We ran r²SCAN+rVV10 on AgCuPO4 (space group C2/m) and found that its largest atom-resolved magnetic moment is 0.68 μ_B, its magnetization is 0.00 T and its magnetic energy difference ΔE = E_other − EFM (lowest-energy other order) is -9.1 meV per magnetic atom.
When the (105) surface of AcFeNiGe2 (space group I-4m2) is calculated with r²SCAN, the surface energy σ is 1.12 J/m2.
When FeScSe3 (space group C2/m) is calculated with r²SCAN+rVV10 (remark: the magnetic order is undecided), the largest atom-resolved magnetic moment is 3.77 μ_B, the magnetization is 0.01 T, the magnitude of the spin polarisation of the Fermi-level density of states is 25 % and the magnetic energy difference ΔE = E_other − EFM (lowest-energy other order) is -139 meV per magnetic atom.
When calcium acetylide (space group P4_2/mnm) is calculated with r²SCAN, the mean atomic volume is 17.2 Å3/atom. In experiments on CaC2 (P-1), the volume is 16.32 Å³/atom (diffraction).
We ran r²SCAN on V4MnNiIrSn (space group P4/nmm) and found that its magnetic moment is 0.18 μB/atom.
When ZrSe2S (space group P2_1/m) is calculated with HSE06, the calculated energy gap is 1.28 eV.
We ran r²SCAN+U on a molybdenum(III) fluoride(100) slab (space group Pm-3m) and found that its surface energy σ is 0.83 J/m2.
When MgCdSi (space group Pm) is calculated with r²SCAN, the magnetic moment is 0.00 μB/atom.
When PtMoS4 (space group Pm) is calculated with r²SCAN+rVV10, the formation enthalpy is -0.59 eV per atom.
We ran r²SCAN+rVV10 on NbCoAs2 (space group Pnma) and found that its calculated energy gap is 0.00 eV.
When calcium selenite (space group R3c) is calculated with r²SCAN, the magnetic moment is 0.00 μB/atom.
We ran r²SCAN on Ga3N2 (space group Cmc2_1) and found that its magnetic moment is 0.00 μB/atom.
We ran r²SCAN on LiFe3Ni3SiP3 (space group Amm2) and found that its magnetic moment is 0.00 μB/atom.
When Nb4SiC3 MAX phase is calculated with linear response in r²SCAN, the electron-phonon coupling constant λ (r2SCAN) is 0.83.
We ran r²SCAN on SrPtSe2 (space group P2_1/c) and found that its density is 7.03 g/cm3, its energy above the lowest-energy combination of other phases is 49 meV/atom and its cohesive energy (E_coh) is 4.47 eV per atom.
We ran r²SCAN on Sr3PdZn2Sb4 (space group Cm) (ISPIN = 1) and found that its mean atomic volume is 27.8 Å3/atom.
When Bi6IrO12 (space group R-3) is calculated with r²SCAN, the largest atom-resolved magnetic moment is 1.01 μ_B, the magnetization is 0.00 T and the magnetic energy difference ΔE = E_other − EFM (lowest-energy other order) is -83 meV per magnetic atom.
We ran r²SCAN+rVV10 on ZrAsTe (space group Immm) and found that its mean atomic volume is 23.8 Å3/atom.
We ran r²SCAN on ZnGeSiO5 (space group R3) and found that its density is 4.55 g/cm3, its energy above the lowest-energy combination of other phases is 104 meV/atom and its cohesive energy (E_coh) is 5.16 eV per atom.
We ran r²SCAN+rVV10 on Mg2MoSe3 (space group P-1) and found that its formation enthalpy is -1.13 eV per atom.
We ran r²SCAN+U+rVV10 on HgMnF5 (space group C2/c) and found that its calculated energy gap is 1.56 eV.
When MoSiO5 (space group P21) is calculated with r²SCAN+rVV10, the formation enthalpy is -2.48 eV per atom.
We ran r²SCAN on Mo9Ge (space group P2/m) and found that its calculated energy gap is 0.00 eV.
When Re5B7 (space group P6_3/mmc) is calculated with r²SCAN, the formation enthalpy is -0.22 eV per atom.